When Ba2Pd2P2H in P21 is calculated with r²SCAN, the E_f is -0.9 eV atom⁻¹.
We ran r²SCAN on MnGaGe in P4/nmm and found that its E_f is -0.1 eV atom⁻¹.
When ilmenite-type KSbO3 is calculated with r²SCAN, the E_f is -1.8 eV atom⁻¹.
We ran PBE on ThTc2 in R-3m and found that its E_f is -0.1 eV atom⁻¹.
When CsNa3TiO4 in Cmcm is calculated with r²SCAN, the E_f is -2.2 eV atom⁻¹.
We ran r2SCAN+rVV10 on BaThAu4 in P6/mmm and found that its E_f is -0.7 eV atom⁻¹.
We ran r2SCAN+rVV10 on Y2CuO2Cl3 in P21/m (spin-restricted) and found that its E_f is -2.7 eV atom⁻¹.
We ran r²SCAN on TmCu4Ag in F-43m and found that its E_f is -0.2 eV atom⁻¹.
When Gd2(CN2)3 in C2/m is calculated with r²SCAN, the E_f is -0.9 eV atom⁻¹.
We ran r²SCAN on FeCo2Ni3P3 in Amm2 and found that its E_f is -0.5 eV atom⁻¹.
We ran r²SCAN on KLa2CuTe4 in P2/m and found that its E_f is -1.5 eV atom⁻¹.
When Sb2Se3 (orthorhombic, Pnma) is measured, the formation enthalpy is -127.6 kJ/mol (298 K). We ran r2SCAN+rVV10 on Sb2Se3 in P21/c and found that its E_f is -0.3 eV atom⁻¹.
We ran PBE on CsFe2P2 in I4/mmm (spin-restricted) and found that its E_f is -0.5 eV atom⁻¹.
In experiments on FeSi (P213), the formation enthalpy is -78.6 kJ/mol (298 K, calorimetry by Jounel et al.). We ran r²SCAN on FeSi in Pm-3m and found that its E_f is -0.3 eV atom⁻¹.
We ran r²SCAN on CaLaGe3 in Cmcm and found that its E_f is -0.7 eV atom⁻¹.
We ran PBEsol on ScIr2Si2 in I4/mmm and found that its E_f is -1.0 eV atom⁻¹.